[PBE0@PBE] In9Ga3Se6TeS5 (P31m), -3% biaxial strain in the (0001) plane: computed energy gap = 2.57 eV
[HSE06@PBE] WMoTe₄ (Cm), 1 GPa: computed energy gap = 0.97 eV
[GW (G0W0 from PBE)] B4 MgO, ε_[112̄0] = +0.8%, uniaxial: computed energy gap = 5.58 eV; vs measured: unstrained MgO (rock salt, Fm-3m): band gap = 7.83 eV
[HSE06] B3 AlP: computed energy gap = 2.35 eV; vs measured: band gap = 2.5 eV (sphalerite, 298 K)
[PBE] TiOCl2 (P4/mmm): computed energy gap = 1.27 eV
[HSE06] HgP₄ (P2₁/c): computed energy gap = 1.25 eV
[r²SCAN0] SiGe (P3m1), ε_biax = -0.75% in the (0001) plane: computed energy gap = 1.91 eV; vs measured: Si0.5Ge0.5 (alloy, amorphous): optical gap = 1.43 eV (film, hydrogenated a-Si,Ge:H, about 50 at.% Ge, magnetron sputtered, Tauc plot)
[GW (G0W0 from PBE)] antifluorite K₂S: computed energy gap = 4.35 eV
[GLLB-SC] 3R-MoSe₂ (R3m): computed energy gap = 1.18 eV; vs measured: MoSe2 (R3m): optical gap = 1.54 eV (nanostructure, 1 layer, photoluminescence)
[optB86b-vdW] cubic SrHfO₃: computed energy gap = 3.78 eV; vs measured: band gap = 6.1 eV (cubic perovskite)
[HSE06@PBE] Al₃GaN₄ (P3m1), +1.5% shear deformation between [11̄00] and [0001]: computed energy gap = 4.45 eV; vs measured: Al0.75Ga0.25N (alloy, wurtzite, P63mc): band gap = 5.25 eV (film, 300 K, deep-UV photoluminescence)
[r²SCAN] CaO₂ (I4/mmm), same cell size and shape as SrO₂ (remark: doubtful): computed energy gap = 3.28 eV
[HSE06@PBE] Hf₃Si₃N₈ (R3): computed energy gap = 4.08 eV
[PBE] SrPbTi₂O₆ (Pmm2), ε_biax = -0.75% in the (010) plane: computed energy gap = 1.93 eV; vs measured: Pb0.5Sr0.5TiO3 (alloy): optical gap = 3.55 eV (film)
[LDA] PbAl₂ZrO₆ (R32), same cell size and shape as BaAl₂ZrO₆: computed energy gap = 2.24 eV
[PBEsol] GaIn₆P₇ (R3m), ε_biax = -2.4% in the (0001) plane: computed energy gap = 0.53 eV
[r²SCAN] L12 PdCu3 (Pm-3m): computed energy gap = 0.00 eV; vs measured: PdCu3 (Fm-3m): band gap = 0 eV (a metal, no gap)
[PBE] GeSiO4 (I-4), -3% uniaxial strain along [100]: computed energy gap = 4.60 eV
[PBEsol] GdIr₃ (R3̄m): computed energy gap = 0.00 eV
[HSE06] Na2Cu2SeTe (P4mm): computed energy gap = 1.26 eV
[GW (G0W0 from PBEsol)] 2H-CuInO₂ (P6₃/mmc): computed energy gap = 1.54 eV
[WC] ZrHf₂TaSi₈ (C222): computed energy gap = 0.00 eV
[SCAN] CoNiAl₂ (Pmm2), ε_[001] = +1%, uniaxial: computed energy gap = 0.00 eV
[HSE06@PBE] Ga₅P₂As₃ (Imm2): computed energy gap = 1.81 eV; vs measured: GaAs0.6P0.4 (alloy, F-43m): band gap = 1.91 eV (300 K)
[LDA+SOC] Ga2PAs (Pmn21), +1% biaxial strain in the (001) plane: computed energy gap = 0.77 eV; vs measured: unstrained Ga2PAs (alloy, F-43m): band gap = 2.0 eV (300 K)
[revTPSS] AgCo₂Ni (P4mm), same cell size and shape as FeCo₂Ni: computed energy gap = 0.00 eV
[WC] Mg₂AsCl (R3m): computed energy gap = 0.00 eV
[PBEsol] NbTaC (P3m1): computed energy gap = 0.00 eV
[HSE06@PBE] ZrSSe, 2D sheet, same cell size and shape as SnSSe: computed energy gap = 1.80 eV
[PBE0] In₈SeSTe₆ (Cmm2), ε_[001] = +3%, uniaxial: computed energy gap = 1.22 eV
[GW (G0W0 from PBE)] GeSi₂ (C2/m): computed energy gap = 0.88 eV
[PBE] K₂Zn₃P₂Cl₂ (Ima2): computed energy gap = 2.22 eV